BaYFe2O5 (P4/mmm): calculated and measured properties

Néel temperature
- calculated, DFT (r2SCAN): 570 K
- lab: 425 K